CFeMn2Sn (space group P4/mmm) (external pressure of 8 GPa) was studied in DFT-PBE, where its density of states within about 0.2 eV of the Fermi level equals 0.878 states/eV per atom, its spin polarisation near the Fermi level equals -28.31 % and its largest spin moment on one atom equals 1.207 μB.

BeGa2O4 (space group P21/m) (+2.4% equibiaxial strain in (001)) was studied in GFN1-xTB (tight binding), where its lowest optical phonon at the zone centre (negative if imaginary) equals 80.25 cm⁻¹.

zirconium germanate (space group P4/nbm) was studied in DFT-PBEsol, where its density equals 6.148 g/cm³, its mean distance to the nearest neighbour equals 1.861 Å, its lattice constant a equals 5.117 Å, its lattice constant c equals 4.700 Å and its mean distance from the Ge site to its 4 nearest neighbours equals 1.793 Å.

AlGa2SbAs2 (space group P3m1) (+2% biaxial strain in the (10-10) plane) was studied in PET-MAD-S 1.6 (machine-learned potential), where its energy relative to the unstrained cell equals 7.602 meV/atom and its mean in-plane stress, positive in tension equals 2.387 GPa.

Within PBE0@PBE, Pb6SSe2Te3 (space group C2/m) is found to have a theoretical band gap of 1.55 eV.

Experiment gives unstrained YAlO3 (phase not stated) a static permittivity of 16 (77 K, at 10 GHz). yttrium orthoaluminate (space group Imma) (+1.5% uniaxial strain parallel to [001]) was studied in DFT-PBEsol, where its static permittivity equals 23.4.

Hf2Pt2S7Se (space group Cm) was studied in HSE06@PBE, where its theoretical band gap equals 1.24 eV.

GaAlP2 (space group F-43m) was studied in DFT (LDA) (remark: doubtful: it includes the strain energy of another functional's geometry), where its energy of formation equals -0.49 eV/atom.

Bi2OTe2 (space group P4/nmm) was studied in DFT-PBE, where its lattice constant a equals 4.227 Å, its lattice constant c equals 16.36 Å, its density equals 7.831 g/cm³ and its mean distance to the nearest neighbour equals 2.751 Å.

In the lab, HfSiO4 (I41/amd) shows a formation enthalpy of -2050 kJ/mol (powder, 298 K, drop solution calorimetry). HfSiO4 (space group F-43m) was studied in DFT-PBEsol, where its energy of formation equals -3.12 eV/atom.

Cu3Rh3Sn2 (space group R-3m) was studied in DFT-PBE, where its volume equals 15.3 Å³/atom.

Within PBE+D3(BJ), ordered WS1.5Te0.5 (space group Imm2) ((010) in-plane biaxial strain of +1.6%, no out-of-plane cell relaxation) is found to have an energy relative to the unstrained cell of 7.400 meV/atom and a mean in-plane stress, positive in tension of 3.834 GPa.

Within PET-OMat-S (machine-learned potential), Li2Rh4ScV (space group R-3m) is found to have a lowest optical phonon at the zone centre (negative if imaginary) of 98.27 cm⁻¹.

Within r2SCAN+rVV10, MnS6Ta3 (space group P63/mcm) is found to have a density of states within about 0.4 eV of the Fermi level of 0.347 states/eV per atom.

Within r2SCAN+SOC, Ge2NbTi (space group Amm2) (+0.75% equibiaxial strain in (100)) (remark: doubtful: it includes the strain energy of another functional's geometry) is found to have an energy relative to the unstrained cell of -2.101 meV/atom.

Cu2Ni (space group Fm-3m) was studied in DFT-PBE, where its volume equals 13.7 Å³/atom.

CaMnBi2 (space group P4/nmm) (+3.6% biaxial strain in the (100) plane, other dimensions held) was studied in MACE-MPA-0 (machine-learned potential), where its energy relative to the unstrained cell equals 18.00 meV/atom and its mean in-plane stress, positive in tension equals 2.596 GPa.

Within DFT (LDA), MnNiS6Sb2 (space group C2) (remark: doubtful: it includes the strain energy of another functional's geometry) is found to have an energy of formation of -0.31 eV/atom.

Within DFT-PBEsol, Al2GaP3 (space group I-4m2) (+2% equibiaxial strain in (100)) is found to have a static permittivity of 11.5.

Within PET-OMat-S (machine-learned potential), Cr4TiVC4 (space group C2/m) (remark: without LO-TO splitting) is found to have a top optical phonon of 700 cm-1.

silicon dioxide (space group I4/mmm) (+1.5% equibiaxial strain in (001)) was studied in MACE-MPA-0 (machine-learned potential), where its energy relative to the unstrained cell equals 4.050 meV/atom and its mean in-plane stress, positive in tension equals 2.427 GPa.

MgNbOs2C4 (space group P4mm) was studied in DFT (LDA) (remark: doubtful: it includes the strain energy of another functional's geometry), where its energy of formation equals 0.53 eV/atom.

As3GaIn3Sb (space group R3m) (-0.5% equibiaxial strain in (0001)) was studied in MACE-MPA-0 (machine-learned potential), where its volume equals 29.5 Å³/atom.

Within r2SCAN+rVV10, CdCu2MgO4 (space group Pm) is found to have a net moment of 0.25 μB/atom.

W3MoS2Se6 (space group P3m1) (+1.6% biaxial strain in the (0001) plane, other dimensions held) was studied in CHGNet 0.3.0+D3(BJ) (machine-learned potential), where its energy relative to the unstrained cell equals 8.816 meV/atom and its mean in-plane stress, positive in tension equals 3.894 GPa.

Within PBEsol+SOC, potassium aluminum tetrafluoride (space group I-4m2) is found to have a mean electron mass of 0.59 m_e.

Ge2MgO6Zn (space group C2/c) was studied in DFT-PBEsol (remark: doubtful), where its hole mass (harmonic mean over directions) equals 2.331 m_e.

Within DFT-PBEsol, an atomically thin sheet of As3BiSe3Te3 (remark: doubtful) is found to have an ionization energy of 5.08 eV.

Within PBE+D3(BJ), NbS3Se5W3 (space group Pm) is found to have an energy of formation of -0.76 eV/atom.

Within DFT-PBEsol, FeCoMn2 (space group Fm-3m) is found to have a density of states within about 0.2 eV of the Fermi level of 0.989 states/eV per atom, a mean Fermi velocity of 2.676 10⁵ m/s, a spin polarisation near the Fermi level of 76.04 % and a largest spin moment on one atom of 2.275 μB.

AsGa3Sb2 (space group I-4m2) was studied in PBEsol+D3(BJ) (remark: without LO-TO splitting), where its top optical phonon equals 251 cm-1.

As measured, HgTe (F-43m) has a Poisson's ratio of 0.344 (isotropic average of measured elastic constants) and a longitudinal speed of sound of 2.76 km/s (298 K). As measured, HgTe (sphalerite, F-43m) has a Debye temperature of 142 K (0 K). wurtzite mercuric telluride was studied in PET-MAD-S 1.6+D3(BJ) (machine-learned potential), where its elastic constant C44 equals 10.36 GPa, its Poisson's ratio (Hill average) equals 0.359, its longitudinal speed of sound in a polycrystal equals 2.760 km/s, its transverse speed of sound in a polycrystal equals 1.295 km/s and its elastic Debye temperature equals 132.8 K.